Simulation summary

With LDA, we obtain for MoSi2 (space group P4/mmm) a volume of 15.5 Å³/atom. When MoSi2 (I4/mmm) is measured, the volume is 13.42 Å³/atom (diffraction).
Calculations on K3SeTaTe3 (space group #160) with PET-OMat-S (machine-learned potential) yield an energy of formation of -0.88 eV/atom.
Calculations on Sr4NiPtCu2P4 (space group Imm2) (+2% biaxial strain in the (001) plane, other dimensions held) with r²SCAN+SOC yield an energy relative to the unstrained cell of 8.941 meV/atom and a mean in-plane stress, positive in tension of 3.337 GPa.
Calculations on CaIrCu intermetallic (space group #74) with v2-sregTM yield a calculated band gap of 0.00 eV.
Calculations on ordered Cd0.125Zn0.875S0.5Se0.5 (space group #156) with GGA-PBEsol yield a volume of 21.4 Å³/atom.
With GGA-PBEsol, we obtain for L21 AlCo2Mn (under biaxial strain of -0.8% in the (001) plane) a density of states within about 0.2 eV of the Fermi level of 0.518 states/eV per atom, a mean Fermi velocity of 1.618 10⁵ m/s, a spin polarisation near the Fermi level of 85.66 %, a largest spin moment on one atom of 2.576 μB, an energy relative to the unstrained cell of 1.147 meV/atom and a mean in-plane stress, positive in tension of -2.068 GPa.
Calculations on Sr2HfS4 (strontium hafnium sulfide) (space group #55) with HSE yield a calculated smallest direct gap of 2.424 eV.
Calculations on Hf2MoSb (hafnium molybdenum antimonide) (space group #123) with GGA-PBEsol yield a resistivity times mean free path, ρλ (mean over directions) of 11.32 10⁻¹⁶ Ω m², a resistivity times mean free path, ρλ (in the basal plane) of 13.16 10⁻¹⁶ Ω m², a resistivity times mean free path, ρλ (along c) of 8.844 10⁻¹⁶ Ω m², a Poisson's ratio (Hill average) of 0.307, a longitudinal speed of sound in a polycrystal of 4.380 km/s and a transverse speed of sound in a polycrystal of 2.312 km/s.
Calculations on MgCd2BeSe4 (magnesium cadmium beryllium selenide) (space group #6) (same cell size and shape as MgCd2BeS4) with GGA-PBEsol yield a lowest optical phonon at the zone centre (negative if imaginary) of -31.92 cm⁻¹, a mean electronic relative permittivity of 6.529 and a long-wavelength refractive index (mean over directions) of 2.555.
Calculations on CGe2PbSi2 (space group #156) (under biaxial strain of +3% in the (11-20) plane) with PBEsol+D3(BJ) yield a calculated band gap of 0.00 eV.
With PET-OMAD-S (machine-learned potential), we obtain for Sc2In3AlN6 (scandium indium aluminum nitride) (space group #12) a shear modulus (Hill average) of 105.5 GPa, a Young's modulus (Hill average) of 267.3 GPa, a Poisson's ratio (Hill average) of 0.267, a longitudinal speed of sound in a polycrystal of 7.073 km/s, a transverse speed of sound in a polycrystal of 3.991 km/s and an elastic Debye temperature of 587.4 K.
With HSE, we obtain for MoNi3 intermetallic (space group #194) a density of states within about 0.2 eV of the Fermi level of 0.677 states/eV per atom.
With r²SCAN, we obtain for ordered In0.5Al0.5P0.5Sb0.5 (space group #25) an energy of formation of -0.35 eV/atom.
Calculations on ordered Rb0.5Cs0.5ZnP (space group #164) with r²SCAN+rVV10 yield a mean electron mass of 0.39 m_e.
With MS2, we obtain for half-Heusler PbPtZr an energy of formation of -0.80 eV/atom.
With r²SCAN, we obtain for C4Si3Ti (space group #115) a hole mass (harmonic mean over directions) of 0.639 m_e.